Computed values

| compound | symmetry | system | method | remark | result | experiment |
|---|---|---|---|---|---|---|
| AgZnGaS3 | #122 | - | DD-RSH-CAM with spin-orbit coupling | - | computed energy gap 2.96 eV | - |
| PrMg2Au4 | #139 | - | r2SCAN | 4f moments left out | magnetic moment per atom 0.00 μ_B/atom | - |
| LaScSi | I4/mmm | - | r2SCAN | - | largest atom-resolved magnetic moment 0.25 Bohr magnetons; saturation magnetization 0.15 T; magnitude of the spin polarization at the Fermi level 61 %; energy gain of the FM state over the most stable alternative spin configuration 7 meV per magnetic atom | - |
| lithium azide | #12 | - | r2SCAN+rVV10 | - | crystallographic density Dx 1.95 g/cm3; formation energy with respect to competing phases 51 meV atom⁻¹; cohesive energy Ec 4.22 eV/atom | density 1.83 g/cm³ (298 K) |
| ilmenite NaSbO3 | R-3 | - | r2SCAN | - | rigidity modulus 42 GPa; Young's modulus 108 GPa | - |
| TiV2Mo | #71 | (0 1 5) surface | r2SCAN+rVV10 | - | E_surf 2.75 J m⁻² | - |
| La3Al5O12 | #230 | - | HSE06 | - | enthalpy of formation -3.31 eV/atom | - |
| Ti8O9 | #12 | (1 3 0) surface | r2SCAN | perhaps lowered by a distortion | E_surf 1.59 J m⁻² | - |
| Ca3Ga2P4 | C2/c | - | r2SCAN | - | enthalpy of formation -1.05 eV/atom | - |
| MgAg7 | #225 | H_i defect | r2SCAN | - | binding energy of a single interstitial H atom -0.64 eV; ΔV on adding one H atom 3.0 Å³; change in total magnetic moment of the cell on adding one H atom 0.00 Bohr magnetons | - |
| rutile TiO2 | P42/mnm | - | r2SCAN (on a learned potential's structures, which DFT didn't relax again where its forces were small, with any size correction from that potential's own relaxations) | - | migration energy Em of Cu_i along the easiest route 0.063 eV | - |
| DySnSbO6 | P312 | - | r2SCAN | - | mean atomic volume 13.1 Å³/atom | - |
| Ti5Si2C3 | #166 | dilute solid solution of phosphorus | r2SCAN | - | enthalpy of solution of P substituting for C 0.21 eV; heat of solution of phosphorus on the carbon sublattice at the solubility limit 1.76 eV; relaxation volume of P on the C site 10.0 Å³ | - |
| Cu2SiTe2S | #44 | - | r2SCAN+rVV10 | - | incompressibility 69 GPa | - |
| double perovskite tricalcium tellurate | - | - | HSE06 | - | mean atomic volume 13.0 Å³/atom | - |
| Tb3Cu4Sn2Ge2 | Immm | (121) surface | r2SCAN | - | r2SCAN molecular adsorption energy of CH4 -0.30 eV | - |
| Zr3TeCl7 | #156 | - | r2SCAN+rVV10 | - | incompressibility 16 GPa | - |
| Y2PtSn | #11 | - | r2SCAN | - | crystallographic density Dx 8.13 g/cm3; formation energy with respect to competing phases -2 meV atom⁻¹; cohesive energy Ec 5.42 eV/atom; total DOS at the Fermi energy 0.25 per eV per atom | - |
| PrTiN2 | #59 | (1 0 1) surface | r2SCAN | on (101), N next to Pr, H to N and Pr | kinetic barrier to dissociation of surface-bound NH3 with the r2SCAN meta-GGA 0.33 eV; TS energy for NH3 bond scission calculated with the r2SCAN meta-GGA -0.601 eV | - |
| cesium trifluoromethanolate | #14 | - | HSE06 | - | computed direct band gap 8.33 eV | - |
| LuCoC2 | Amm2 | - | r2SCAN+rVV10 | - | magnetic moment per atom 0.00 μ_B/atom | - |
| Mn4Fe3Ga2 | P-1 | (01-1) surface | r2SCAN | - | E_vac − EF 3.96 eV | - |
| ordered inverse spinel dizinc titanate | - | - | r2SCAN, at 300 K with vibrations | - | equilibrium volume at 300 K (r2SCAN + phonons) 10.90 Å³/atom | volume 10.81 Å³/atom (diffraction) |
| Cs4TlBr6 | #128 | (1 0 1) surface | HSE06, as a correction to r2SCAN+rVV10 | the crystal distorts in a learned potential | IP (HSE06) 4.83 eV; depth of the HSE06 conduction band minimum below the vacuum level 4.28 eV | - |